Simulation summary

Q: What does PBE give for B11 TiCu?
A: The average volume per atom is 14.5 A^3/atom.
As measured, TiCu (P4/nmm) has a volume of 14.22 Å³/atom (diffraction).

Task: estimate the SevenNet-0 (machine-learned potential) result for Mg<sub>5</sub>ZnS<sub>6</sub> in C2/m (uniaxial strain ∥ [100]: +2%).
Answer: E<sub>strain</sub> 2.100 meV/atom and uniaxial stress (tension positive) 1.907 GPa

Q: What does LDA+U give for K<sub>2</sub>AuCuO<sub>4</sub> in Amm2 (remark: doubtful: it relaxed to a cell whose proportions differ from the given one's by over 8%)?
A: The average volume per atom is 16.9 A^3/atom.

Task: estimate the HSE06@PBE result for MgZn3O4 in Pm (at 6 GPa).
Answer: calculated lowest direct bandgap 3.132 eV
Experimentally, MgZn3O4 (alloy, P63mc) has a band gap of 3.83 eV (film, optical absorption).

Q: What does LDA give for Si<sub>2</sub>GeO<sub>6</sub> in C222?
A: The longest Si–neighbour distance in the first coordination sphere is 1.612 Å.

Task: estimate the PBEsol result for Ba2HfZrO6 in P4/mmm (-2.4% biaxial strain in the (110) plane, other dimensions held).
Answer: ⟨d<sub>NN</sub>⟩ 2.208 Å, smallest first-neighbour distance of barium 2.874 Å and longest Ba–neighbour distance in the first coordination sphere 2.944 Å

Q: What does PBE give for Sc5AlN6 in P31m?
A: The CBM effective mass is 0.48 m0.

Task: estimate the PBE result for CdSnP2 in R3m (+0.75% uniaxial strain along [0001]).
Answer: calculated band gap 0.00 eV
In the lab, unstrained CdSnP2 (chalcopyrite, I-42d) shows a band gap of 1.17 eV (298 K, direct).

Task: estimate the PBE+D3(BJ) result for BiSb<sub>3</sub>Se<sub>4</sub>Te<sub>2</sub> in Pm.
Answer: calculated band gap 0.24 eV

Q: What does PBE give for RuPt<sub>2</sub> in P-3m1?
A: The density ρ is 18.14 g cm⁻³, the ⟨d<sub>NN</sub>⟩ is 2.717 Å, the cell parameter a is 2.768 Å, the lattice constant c is 6.777 Å and the mean bond length between the Pt site and its 12 nearest neighbours is 2.780 Å.

Task: estimate the B3LYP result for inverse perovskite Ba<sub>3</sub>PbO.
Answer: calculated lowest direct bandgap 0.476 eV

Q: What does PBE give for ordered Mg<sub>0.5</sub>Cd<sub>0.25</sub>Zn<sub>0.25</sub>O in Cm?
A: The formation energy is -1.89 eV/atom.